DFT results

Ag1 Se1 (I4/m, No. 87), -1.2% uniaxial strain parallel to [001] by HSE06 → density of states N(E) averaged over approximately EF ± 0.2 eV 0.274 states/eV per atom
Ti2GaC MAX phase (P6_3/mmc, No. 194), +3% isotropic strain within the (11-20) plane by PBEsol → density of states N(E) averaged over approximately EF ± 0.2 eV 0.343 states/eV per atom, total energy per atom referenced to zero strain 22.38 meV/atom, average in-plane stress (tensile positive) 9.271 GPa
Co1 Ga1 Ge1 (P4/nmm, No. 129), -1.2% isotropic strain within the (001) plane by LDA → density of states N(E) averaged over approximately EF ± 0.2 eV 0.578 states/eV per atom
Ge1 Hf3 Si2 Ta3 (P-62m, No. 189) by PBEsol → density of states N(E) averaged over approximately EF ± 0.2 eV 0.905 states/eV per atom
Ir1 La1 Pd1 (Imma, No. 74), +4.5% isotropic strain within the (001) plane by r2SCAN+SOC → density of states N(E) averaged over approximately EF ± 0.2 eV 0.575 states/eV per atom
ZrHf2S (Cmcm) by r2SCAN → density of states N(E) averaged over approximately EF ± 0.2 eV 0.505 states/eV per atom, isotropic shear modulus μ (Hill approximation) 63.16 GPa, Young's modulus (Voigt–Reuss–Hill average) 163.2 GPa, Poisson's ratio (Voigt–Reuss–Hill average) 0.292, polycrystalline longitudinal elastic wave velocity vl 4.527 km/s, transverse elastic wave velocity in the polycrystal 2.454 km/s
Ba2 Cd1 Zn1 (Imm2, No. 44) by r2SCAN+SOC (remark: doubtful) → density of states N(E) averaged over approximately EF ± 0.2 eV 0.910 states/eV per atom
Au2 Be1 Si1 Te4 (I-42m, No. 121) by AM05 → density of states N(E) averaged over approximately EF ± 0.2 eV 0.107 states/eV per atom
In5N2As3 (Imm2) by MS0 → density of states N(E) averaged over approximately EF ± 0.2 eV 0.039 states/eV per atom
Hf3SSeTe4 (P3m1), +1.6% biaxial strain in the (0001) plane, other dimensions held by rev-vdW-DF2 → density of states N(E) averaged over approximately EF ± 0.2 eV 0.214 states/eV per atom, total energy per atom referenced to zero strain 3.850 meV/atom, average in-plane stress (tensile positive) 1.427 GPa
Ti6NiPt (Pm-3) by LDA → density of states N(E) averaged over approximately EF ± 0.2 eV 1.175 states/eV per atom
Fe1 Ge3 Ir4 La2 (P-4m2, No. 115) by r2SCAN (remark: not the ground state) → density of states N(E) averaged over approximately EF ± 0.2 eV 0.624 states/eV per atom, DOS spin polarization near EF -28.67 %, isotropic shear modulus μ (Hill approximation) 56.92 GPa, Young's modulus (Voigt–Reuss–Hill average) 152.7 GPa, elastic tensor component C11 226.4 GPa, elastic tensor component C12 126.8 GPa
Hf4 Mg1 N5 (I4/m, No. 87), -0.75% uniaxial strain parallel to [001] by PBEsol → density of states N(E) averaged over approximately EF ± 0.2 eV 0.205 states/eV per atom, total energy per atom referenced to zero strain 1.109 meV/atom, uniaxial tensile stress (negative in compression) -4.449 GPa
Co2 Cu2 Ni3 (Cm, No. 8) by HISS → density of states N(E) averaged over approximately EF ± 0.2 eV 0.191 states/eV per atom, DOS spin polarization near EF 6.36 %, maximum site-projected spin moment 2.372 μ_B
Ag1 Au1 (R-3m, No. 166) by PBEsol → density of states N(E) averaged over approximately EF ± 0.2 eV 0.274 states/eV per atom, average Fermi velocity 13.37 10⁵ m/s, E − E(P21/m) 6.18 meV/atom
C4 Hf1 Si1 Ta2 (P3m1, No. 156) by LAK → density of states N(E) averaged over approximately EF ± 0.2 eV 0.486 states/eV per atom
C1 Ga2 Ti6 (Fm-3m, No. 225) by PBEsol → density of states N(E) averaged over approximately EF ± 0.2 eV 1.226 states/eV per atom, DOS spin polarization near EF -24.94 %, maximum site-projected spin moment 0.183 μ_B
Ag3 Cd3 Mg2 (P-6m2, No. 187), +1.6% [1-100] uniaxial strain, lateral dimensions fixed by r2SCAN → density of states N(E) averaged over approximately EF ± 0.2 eV 0.301 states/eV per atom, total energy per atom referenced to zero strain 1.376 meV/atom, uniaxial tensile stress (negative in compression) 1.687 GPa
L12 Fe3Ga, +0.75% uniaxial strain parallel to [111] by HISS (remark: doubtful: the cells may be in different spin or electronic states, so their differences needn't come from the stated change) → density of states N(E) averaged over approximately EF ± 0.2 eV 0.363 states/eV per atom, DOS spin polarization near EF -34.97 %, maximum site-projected spin moment 2.926 μ_B; vs lab value: unstrained Fe3Ga (Fm-3m): ordered moment 1.7 μB (for Fe)
Rh1 V1 (Cmmm, No. 65), -0.75% uniaxial strain parallel to [010] by PBEsol → density of states N(E) averaged over approximately EF ± 0.2 eV 0.833 states/eV per atom, average Fermi velocity 2.748 10⁵ m/s, total energy per atom referenced to zero strain 0.582 meV/atom, uniaxial tensile stress (negative in compression) -1.683 GPa
Ti3ZrO (Pm-3m) by PBEsol → density of states N(E) averaged over approximately EF ± 0.2 eV 0.825 states/eV per atom, isotropic shear modulus μ (Hill approximation) 69.46 GPa, Young's modulus (Voigt–Reuss–Hill average) 180.5 GPa, elastic tensor component C11 216.1 GPa, elastic tensor component C12 116.5 GPa, elastic tensor component C44 86.83 GPa
Ga4 Si1 Sr2 Zn3 (P-4m2, No. 115) by PBEsol+D3 → density of states N(E) averaged over approximately EF ± 0.2 eV 0.290 states/eV per atom
In1 Ni2 Y1 (P6_3/mmc, No. 194) by vdW-DF-cx → density of states N(E) averaged over approximately EF ± 0.2 eV 0.683 states/eV per atom
Au1 Ba1 Ga1 Pd1 (R3m, No. 160) by HSE06 → density of states N(E) averaged over approximately EF ± 0.2 eV 0.427 states/eV per atom, average Fermi velocity 7.171 10⁵ m/s, isotropic shear modulus μ (Hill approximation) 19.75 GPa, Young's modulus (Voigt–Reuss–Hill average) 52.97 GPa, elastic tensor component C11 99.06 GPa, elastic tensor component C12 52.82 GPa
Co1 Si1 W1 (F-43m, No. 216) by r2SCAN → density of states N(E) averaged over approximately EF ± 0.2 eV 1.375 states/eV per atom, average Fermi velocity 2.329 10⁵ m/s
Co1 F6 Y1 (R-3, No. 148) by PBEsol (remark: doubtful: the average over energy may be far from the value at the Fermi level itself, and can even change the other way) → density of states N(E) averaged over approximately EF ± 0.2 eV 0.887 states/eV per atom
Al1 Sr2 Zn3 (P-6m2, No. 187), +1% isotropic strain within the (11-20) plane by PBEsol → density of states N(E) averaged over approximately EF ± 0.2 eV 0.653 states/eV per atom, average in-plane stress (tensile positive) 0.802 GPa
N2 Nb1 Zr1 (P-6m2, No. 187) by r2SCAN → density of states N(E) averaged over approximately EF ± 0.2 eV 0.375 states/eV per atom
Ag2 Co1 Ni2 Rh1 (Cm, No. 8) by r2SCAN (remark: doubtful: it relaxed to a cell whose proportions differ from the given one's by over 8%) → density of states N(E) averaged over approximately EF ± 0.2 eV 0.802 states/eV per atom, DOS spin polarization near EF -59.19 %, maximum site-projected spin moment 2.178 μ_B
Ta2CuCS2 (P3m1) by PBEsol → density of states N(E) averaged over approximately EF ± 0.2 eV 0.247 states/eV per atom, isotropic shear modulus μ (Hill approximation) 81.36 GPa, Young's modulus (Voigt–Reuss–Hill average) 211.9 GPa, elastic tensor component C11 283.1 GPa, elastic tensor component C12 94.59 GPa, elastic tensor component C13 135.6 GPa
Au2 Se1 W1 (R-3m, No. 166) by HISS → density of states N(E) averaged over approximately EF ± 0.2 eV 0.508 states/eV per atom, average Fermi velocity 3.086 10⁵ m/s
Ge2 Pd3 Si2 Zr1 (Pm, No. 6), fixed ZrCo3Ge2Si2 cell by HSE06 → density of states N(E) averaged over approximately EF ± 0.2 eV 0.207 states/eV per atom